[r2SCAN] Rh (Fm-3m): lattice parameter a = 3.804 angstrom [lab value: a = 3.8 Å (fcc)]
[PBEsol] barium silicide (Pnma): formation enthalpy = -0.40 eV/atom [lab value: formation enthalpy = -140 kJ/mol (powder, Knudsen effusion vapour pressures)]
[SOGGA] InSnBi (I4mm): theoretical band gap = 0.00 eV
[HSE06] ordered PbS₀.₅Te₀.₅(112̄0) surface (R3m), 6.4 Å thick layer: theoretical band gap = 1.73 eV
[PBEsol] SiGe (Pnnm), (100) surface, 11.1 Å film, hydrogen-capped (remark: doubtful: the cell's symmetry or starting geometry may have kept it from a lower structure): surface formation energy with respect to the bulk and H₂ molecules = 0.534 J m-2
[r2SCAN] 4H-metallic silver(101̄1) surface (P6₃/mmc), 6.6 Å thick layer: WF = 4.41 eV [lab value: Ag (Fm-3m): work function = 4.74 eV]
[EAM (force field)] MoFe₂Pt₃(110) surface (P4/mmm), 7.6 Å thick layer: surface energy = 2.48 J m-2
[TASK] CaSn₂Te₃(101̄0) surface (P3̄m1), 3.9 Å thick layer: E_vac − E_CBM = 3.62 eV
[optB88-vdW] Ca₅Mg₄Y(101) surface (P4/mmm), 15.2 Å thick layer: theoretical band gap = 0.00 eV
[PBEsol] Hf₅Fe₄Cu (P4/mmm): formation enthalpy = -0.30 eV/atom
[r2SCAN] TaRu₅ (C2/c), neutral missing Ta atom, 36-site supercell: mean radial displacement of the defect's first coordination shell (positive outward) = -0.066 angstrom, maximum atomic displacement in the host lattice = 0.097 angstrom
[r2SCAN+SOC] Mg₈Bi(100) surface (I4/mmm), 19.4 Å thick layer (remark: doubtful): N(E) within ~0.2 eV of EF = 0.377 states/eV per atom
[PBEsol] Nb₂VW (P4/mmm), Zr at the vanadium position, 1 in every 8 substituted (remark: not the ground state; doubtful): N(E) within ~0.4 eV of EF = 1.188 states/eV per atom
[r2SCAN] La₄Ag₆CuNi (Fmm2): theoretical band gap = 0.00 eV
[PBEsol] alpha-SrCN2 (Pnma), Pb substituting for Sr, 1 in 8: ΔE_sub = 3.98 eV
[PBEsol+DMFT] NaLiCuF6 (P312), (11-20) surface, 5.0 Å film: maximum long-time d-shell magnetic moment in the paramagnetic phase = 1.786 μB, maximum instantaneous local moment of a d shell = 1.835 μB
[PBEsol] CaCu₄Si₃ (P4/mmm), neutral missing Ca atom, pure-element reservoirs, 32-atom supercell: formation energy E_f = 3.83 eV
[HSE06] Ba₂Pt₅Si (I4mm), In at the Si position, 1 in every 4 substituted: N(E) within ~0.4 eV of EF = 0.294 states/eV per atom
[HSE06+D3] ScSCl (Pmmn), 2D slab, 1-layer: E_vac − E_CBM = 4.16 eV
[r2SCAN] SnSi₆C₄Ge₃ (Cm), neutral missing C atom (site 1 of 4), 42-site supercell: maximum atomic displacement in the host lattice = 1.555 angstrom
[r2SCAN+SOC] Hf₂MoPtSi₂(010) surface (Pmc2₁), 15.4 Å thick layer: WF = 4.28 eV
[r2SCAN] Ga₅AlSb₆ (Pmm2), neutral H at an interstitial site, 24-site supercell: maximum atomic displacement in the host lattice = 0.566 angstrom
[r2SCAN] Sc₃RhNi₂Si₃ (Amm2): theoretical band gap = 0.00 eV
[SevenNet-0 (machine-learned potential)] Ba₂Y₂Ge₂O(100) surface (I4/mmm), 4.6 Å thick layer: surface energy = 0.54 J m-2